Computed values

We ran DFT (LDA) on GaP (gallium(III) phosphide) and found that its V/N is 19.5 Å3/atom. When it is measured, the volume is 20.24 Å³/atom (diffraction).
When ZrSe2 (zirconium(IV) selenide) in P4_2/nmc is calculated with DFT-PBE, the V/N is 24.2 Å3/atom.
When CuAu-type InGaP2 is calculated with GFN1-xTB (tight binding), the V/N is 24.1 Å3/atom.
When CdZnSe2 in P3m1 (-0.5% biaxial strain in the (0001) plane) is calculated with WC, the V/N is 25.5 Å3/atom.
When Ruddlesden-Popper distrontium titanate in I4/mmm (under an applied pressure of 2 GPa) is calculated with WC, the V/N is 13.3 Å3/atom. Experimentally, Sr2TiO4 (I4/mmm) at ambient pressure has a volume of 13.58 Å³/atom (diffraction).
When Ag2CuIn in P-6m2 (under an applied pressure of 4 GPa) is calculated with PET-OMAD-S (machine-learned potential), the V/N is 16.3 Å3/atom.
We ran revPBE on BaAl2ZrO6 in R32 (under an applied pressure of 4 GPa) and found that its V/N is 11.1 Å3/atom.
When tetragonal SrC2 in I4/mmm is calculated with PET-MAD-S 1.6 (machine-learned potential), the V/N is 19.1 Å3/atom. As measured, it has a volume of 19.09 Å³/atom (diffraction).
When Hf2ZrTiO8 in I-4 is calculated with DFT-PBEsol, the V/N is 10.8 Å3/atom.
When Hg2STe in P3m1 is calculated with Stillinger-Weber (force field), the V/N is 29.0 Å3/atom.
We ran DFT-PBEsol on Mg8S7Se in P3m1 and found that its V/N is 23.0 Å3/atom.
When SnSi2Ge3 in Cc is calculated with DFT-PBE, the V/N is 24.3 Å3/atom.
When Ca2YTaF12 in C222 is calculated with DFT (LDA), the V/N is 12.4 Å3/atom.
We ran SevenNet-0 (machine-learned potential) on Si4GeC2Sn in Pm and found that its V/N is 16.1 Å3/atom.
We ran DFT-PBE on LaLiTi2O6 in P4/mmm and found that its V/N is 11.8 Å3/atom.
We ran GFN1-xTB (tight binding) on SnSi7C8 in Pm and found that its V/N is 11.5 Å3/atom.